Computed values

hexagonal HoY₃Cu₄Ge₄ (P6₃mc, No. 186) by r²SCAN+rVV10 -> shear modulus 51 GPa, Young's modulus E 127 GPa
cubic bismuth sesquioxide (Bi₂O₃) (I2₁3, No. 199) by G₀W₀@r²SCAN (with r²SCAN's spin-orbit coupling added) -> calculated lowest direct energy gap at the G0W0 level including spin–orbit interaction 2.61 eV, calculated E_g,dir − E_g (G0W0+SOC) 0.00 eV
hexagonal Zr₃Re₃Si₂B (P6̄2m, No. 189) by DFT (r2SCAN) -> B_0 221 GPa
hexagonal Mn₅Sn (P6̄2m, No. 189) by DFT (r2SCAN) -> enthalpy of formation 0.01 eV/atom
LiRhS2 (Fd-3m) by r²SCANh -> calculated minimum direct band gap 2.06 eV, density 4.58 g/cm³, E_compound − E_competing phases 47 meV per atom
BaPdSc2O6 (I4/mmm) by DFT (r2SCAN) -> density 4.82 g/cm³, E_compound − E_competing phases 241 meV per atom, energy of cohesion 5.64 eV/atom
Ba3O2(O2) (C2/m) by DFT (r2SCAN) -> mean atomic volume 19.3 Å^3/atom
rhombohedral BiSiTe₃ (R3̄, No. 148) by r²SCAN+rVV10 -> B_0 23 GPa
tetragonal Cu₄PdO₅ (P4₂/m, No. 84) by r²SCAN, quasi-harmonic to first order -> thermal expansion coefficient along the c axis at 300 K calculated with r2SCAN 3.6 ×10⁻⁶ K⁻¹
indium orthovanadate-III by r²SCAN+rVV10 -> mean atomic volume 13.3 Å^3/atom; vs experimental value: volume 13.53 Å³/atom (diffraction)
orthorhombic Ba₂AgTaO₅ (Cmcm, No. 63) by DFT (r2SCAN) -> enthalpy of formation -2.72 eV/atom
cubic VCrRu₂ (Fm3̄m, No. 225) by DFT (r2SCAN) (remark: the magnetic order is undecided) -> total magnetic moment per atom 0.00 μ_B/atom